FeTi(PO4)2 [P21/m]; r2SCAN+U; dE_g/dP -12.3 meV/GPa; calculated change in band gap per unit volumetric strain 0.67 eV; calculated volume deformation potential of the minimum direct band gap 0.87 eV; relative change in magnetic moment per unit volumetric strain, (dM/M)/(dV/V) 0.01; K 54.8 GPa
CsPH2 [Imm2]; r2SCAN+rVV10; dE_g/dP -205 meV/GPa; calculated change in band gap per unit volumetric strain 2.17 eV; calculated volume deformation potential of the minimum direct band gap 2.51 eV; K 10.6 GPa
Sc2CrVO6 [R3]; r2SCAN+U; dE_g/dP -4.1 meV/GPa; calculated change in band gap per unit volumetric strain 0.83 eV; calculated volume deformation potential of the minimum direct band gap 0.83 eV; relative change in magnetic moment per unit volumetric strain, (dM/M)/(dV/V) 0.23; K 201 GPa
Sr3Mn2TiO9 [P-3m1]; r2SCAN+U; dE_g/dP 30.4 meV/GPa; calculated change in band gap per unit volumetric strain -5.73 eV; calculated volume deformation potential of the minimum direct band gap -6.03 eV; relative change in magnetic moment per unit volumetric strain, (dM/M)/(dV/V) 0.47; K 188 GPa
strontium thiocyanate [C2/c]; r2SCAN; dE_g/dP 13.9 meV/GPa; calculated change in band gap per unit volumetric strain -0.34 eV; calculated volume deformation potential of the minimum direct band gap 0.63 eV; K 24.7 GPa
Nd3TaO7 [C2221]; r2SCAN (remark: 4f levels left out); dE_g/dP 3.0 meV/GPa; calculated change in band gap per unit volumetric strain -0.40 eV; K 132 GPa
La4O3N2 [C2/m]; r2SCAN; dE_g/dP -31.8 meV/GPa; calculated change in band gap per unit volumetric strain 2.93 eV; calculated volume deformation potential of the minimum direct band gap 3.27 eV; K 92.1 GPa
Ba2Ag2SeSF2 [P4mm]; r2SCAN; dE_g/dP 49.6 meV/GPa; calculated change in band gap per unit volumetric strain -2.72 eV; calculated volume deformation potential of the minimum direct band gap -2.72 eV; K 54.9 GPa
scheelite-type praseodymium orthoarsenate; r2SCAN (remark: 4f levels left out); dE_g/dP 41.3 meV/GPa; calculated change in band gap per unit volumetric strain -5.98 eV; calculated volume deformation potential of the minimum direct band gap -5.98 eV; K 145 GPa
arsenolite (arsenious oxide) [Fd-3m]; r2SCAN+rVV10; dE_g/dP -11.1 meV/GPa; calculated change in band gap per unit volumetric strain 0.16 eV; calculated volume deformation potential of the minimum direct band gap 0.03 eV; K 14.6 GPa; vs observed: bulk modulus 7 GPa (synchrotron powder XRD equation of state)
C10H11NO2 [P21]; r2SCAN+rVV10; dE_g/dP -45.5 meV/GPa; calculated change in band gap per unit volumetric strain 0.62 eV; calculated volume deformation potential of the minimum direct band gap 0.57 eV; K 13.6 GPa
calcium magnesium silicide [P21/m]; r2SCAN; dE_g/dP -24.1 meV/GPa; calculated change in band gap per unit volumetric strain 1.28 eV; calculated volume deformation potential of the minimum direct band gap 1.28 eV; K 53.1 GPa
C20H17NO8S2 [P1]; r2SCAN+rVV10; dE_g/dP -214 meV/GPa; calculated change in band gap per unit volumetric strain 2.15 eV; calculated volume deformation potential of the minimum direct band gap 1.84 eV; K 10.1 GPa
C9H16N2O4S [P21]; r2SCAN+rVV10; dE_g/dP -13.3 meV/GPa; calculated change in band gap per unit volumetric strain 0.29 eV; calculated volume deformation potential of the minimum direct band gap 0.20 eV; K 22.0 GPa
tetragonal perovskite TiSnO3; r2SCAN; dE_g/dP -58.8 meV/GPa; calculated change in band gap per unit volumetric strain 3.38 eV; K 57.4 GPa; vs observed: TiSnO3 (R-3): bulk modulus 23 GPa (synchrotron powder diffraction in a diamond anvil cell to 19 GPa)
RbBiO2 [C2/c]; r2SCAN; dE_g/dP -80.7 meV/GPa; calculated change in band gap per unit volumetric strain 1.84 eV; calculated volume deformation potential of the minimum direct band gap 1.84 eV; K 22.8 GPa
barium carbonate [R3m]; r2SCAN; dE_g/dP 117 meV/GPa; calculated change in band gap per unit volumetric strain -4.22 eV; calculated volume deformation potential of the minimum direct band gap -5.20 eV; K 36.1 GPa; vs observed: BaCO3 (witherite, Pnma): bulk modulus 50.4 GPa (single crystal, 298 K, high-pressure X-ray diffraction)
olivine-type lithium manganese arsenate; r2SCAN+U; dE_g/dP -26.7 meV/GPa; calculated change in band gap per unit volumetric strain 2.21 eV; calculated volume deformation potential of the minimum direct band gap 2.41 eV; relative change in magnetic moment per unit volumetric strain, (dM/M)/(dV/V) 0.05; K 83.0 GPa
Ba2MnInS5 [Cmc21]; r2SCAN+rVV10; dE_g/dP 32.2 meV/GPa; calculated change in band gap per unit volumetric strain -1.44 eV; calculated volume deformation potential of the minimum direct band gap -1.23 eV; relative change in magnetic moment per unit volumetric strain, (dM/M)/(dV/V) 0.16; K 44.8 GPa
OsTe2 [Pnnm]; r2SCAN; dE_g/dP 6.3 meV/GPa; calculated change in band gap per unit volumetric strain -0.81 eV; calculated volume deformation potential of the minimum direct band gap -2.26 eV; K 129 GPa
CoPdO3 [R-3]; r2SCAN+U; dE_g/dP 0.4 meV/GPa; calculated change in band gap per unit volumetric strain -0.07 eV; calculated volume deformation potential of the minimum direct band gap -0.08 eV; relative change in magnetic moment per unit volumetric strain, (dM/M)/(dV/V) 0.08; K 188 GPa
BaMn2Sb2 [I4/mmm]; r2SCAN+rVV10; dE_g/dP -62.0 meV/GPa; calculated change in band gap per unit volumetric strain 2.61 eV; relative change in magnetic moment per unit volumetric strain, (dM/M)/(dV/V) 0.25; K 42.1 GPa
NaLaSe2 [R-3m]; r2SCAN+rVV10; dE_g/dP -69.6 meV/GPa; calculated change in band gap per unit volumetric strain 2.58 eV; calculated volume deformation potential of the minimum direct band gap 2.12 eV; K 37.0 GPa
Ba3Si2 [P43212]; r2SCAN; dE_g/dP 10.9 meV/GPa; calculated change in band gap per unit volumetric strain -0.35 eV; calculated volume deformation potential of the minimum direct band gap -1.16 eV; K 32.3 GPa
C10H16Br6In2P2 [Pm]; r2SCAN+rVV10; dE_g/dP -134 meV/GPa; calculated change in band gap per unit volumetric strain 1.24 eV; calculated volume deformation potential of the minimum direct band gap 1.62 eV; K 9.2 GPa
Sr2Bi2O2Se3 [C2/m]; r2SCAN; dE_g/dP -41.0 meV/GPa; calculated change in band gap per unit volumetric strain 1.71 eV; calculated volume deformation potential of the minimum direct band gap 0.64 eV; K 41.7 GPa
Ca7GeN6 [Pbcn]; r2SCAN; dE_g/dP 53.7 meV/GPa; calculated change in band gap per unit volumetric strain -4.49 eV; calculated volume deformation potential of the minimum direct band gap -4.51 eV; K 83.6 GPa
C2H7N7 [Pnma]; r2SCAN+rVV10; dE_g/dP -286 meV/GPa; calculated change in band gap per unit volumetric strain 3.44 eV; calculated volume deformation potential of the minimum direct band gap 3.44 eV; K 12.0 GPa
Ba5Re3O15Br [P63cm]; r2SCAN; dE_g/dP 14.6 meV/GPa; calculated change in band gap per unit volumetric strain -0.85 eV; calculated volume deformation potential of the minimum direct band gap -0.75 eV; K 58.3 GPa
calcium diamide [P21/c]; r2SCAN; dE_g/dP 54.3 meV/GPa; calculated change in band gap per unit volumetric strain -1.99 eV; calculated volume deformation potential of the minimum direct band gap -2.44 eV; K 36.7 GPa
SrCa2MoO6 [P21/c]; r2SCAN; dE_g/dP 10.7 meV/GPa; calculated change in band gap per unit volumetric strain -1.17 eV; calculated volume deformation potential of the minimum direct band gap -2.13 eV; K 110 GPa
Sr4FeMoO8 [C2/m]; r2SCAN+U; dE_g/dP -0.5 meV/GPa; calculated change in band gap per unit volumetric strain 0.07 eV; calculated volume deformation potential of the minimum direct band gap 0.06 eV; relative change in magnetic moment per unit volumetric strain, (dM/M)/(dV/V) 0.12; K 133 GPa